Calculated properties

| formula | symmetry | system | measured | method | remark | result |
|---|---|---|---|---|---|---|
| Sr2TeSe2 | I4/mmm | at 3 GPa | - | DFT-HSE06 | - | ΔV/V -7.237 % |
| SeOCl2 | P2_1/m | at a pressure of 2 GPa | - | r2SCAN+D3(BJ) | - | median of the energy distribution of optical transitions 5.836 eV |
| Ni4B3 | Pnma | - | volume = 8.36 Å³/atom (diffraction) | DFT-r2SCAN | - | volume per atom 8.2 Å3/atom |
| SiC | P3m1 | - | SiC (6H, P63mc): band gap = 3.02 eV | SCAN0 | - | calculated electronic band gap 3.62 eV |
| NiAg3 | I4/mmm | - | - | DFT-PBEsol | - | volume per atom 15.0 Å3/atom |
| MnTaSe3 | P2_1/m | at a pressure of 2 GPa | - | rVV10 | - | length of lattice vector a 6.840 Å; cell parameter along the b axis 3.426 Å; cell parameter along the c axis 9.212 Å; ρ 7.709 g/cm^3; average nearest-neighbour interatomic distance 2.524 Å; distance from manganese to the closest atom in its first coordination shell 2.450 Å |
| HfSnS4 | P-3m1 | on the lattice of HfTiS4 | - | HISS+SOC | - | effective mass of electrons 0.56 m_e |
| Ca2SnO4 | I4/mmm | at a pressure of 16 GPa | Ca2SnO4 (Pbam) at ambient pressure: band gap = 5.05 eV | DFT-HSE06 | - | calculated electronic band gap 5.52 eV |
| Li2CdIn | F-43m | - | - | PET-OMAD-S (machine-learned potential) | without LO-TO splitting | highest optical phonon frequency at Γ 316 1/cm |
| NiAg2Mn2O6 | R3 | - | - | DFT-HSE06 | - | maximum local spin moment 2.998 μB |
| BaSr2Hg4 | Immm | -4.5% equibiaxial strain in (001), other strain components zero | - | DFT-r2SCAN | - | average nearest-neighbour interatomic distance 3.115 Å; distance from barium to the closest atom in its first coordination shell 3.485 Å; maximum first-shell bond length around barium 3.803 Å |
| Nb5Sb | Cmmm | - | - | PET-MAD-S 1.6 (machine-learned potential) | without LO-TO splitting | highest optical phonon frequency at Γ 228 1/cm |